First-principles data

Compound  Space group  System  Theory  Result  measured
LaBiO₂Br₂  P4mm, no. 99  -  HSE06+D3  cell parameter a 4.003 Å; c lattice constant 7.975 Å; ρ_calc 7.013 g cm⁻³; nearest-neighbor distance averaged over all atoms 2.631 Å; average distance from Br to its 17 nearest neighbors 3.614 Å  -
bismuth gallium oxide BiGaO₃  P2₁/c, no. 14  magnesium dopant on a gallium site (Mg_Ga), 1 in 8  hybrid DFT (HSE06)  cell parameter a 7.402 Å; b-axis length 5.238 Å; c lattice constant 8.020 Å; mean distance between the dopant and its 5 nearest neighbours 2.104 Å; relative change in volume per atom -4.654 %  -
lanthanum bismuth oxide LaBiO₄  C2/c, no. 15  -  hybrid DFT (HSE06)  cell parameter a 7.422 Å; b-axis length 11.58 Å; c lattice constant 5.308 Å; ρ_calc 7.749 g cm⁻³; nearest-neighbor distance averaged over all atoms 2.101 Å; ∠(a, c) of the conventional cell 129.3 deg  -
lanthanum scandium phosphide LaScP₂  R3̄m, no. 166  -  DFT (PBEsol)  cell parameter a 3.982 Å; c lattice constant 19.37 Å; ρ_calc 4.605 g cm⁻³; nearest-neighbor distance averaged over all atoms 2.757 Å; shortest interatomic distance 2.701 Å  -
rock-salt ScN  Fm-3m  -  DFT (PBEsol)  cell parameter a 4.466 Å  a = 4.5 Å (diffraction)
Mn2FeSn3  Cmmm  Zn substituting for Sn (site 1 of 2), 1 in 18  DFT (r2SCAN)  cell parameter a 5.502 Å; b-axis length 9.235 Å; c lattice constant 4.565 Å; mean distance between the dopant and its 6 nearest neighbours 2.668 Å; relative change in volume per atom -0.685 %  -
copper oxide Cu₂O  Pn3̄m, no. 224  -  hybrid DFT (HSE06)  cell parameter a 4.281 Å  a = 4.27 Å (cuprite, 299 K)
LaRuNAs  P4/nmm, no. 129  -  DFT (r2SCAN)  cell parameter a 4.080 Å; c lattice constant 8.315 Å  -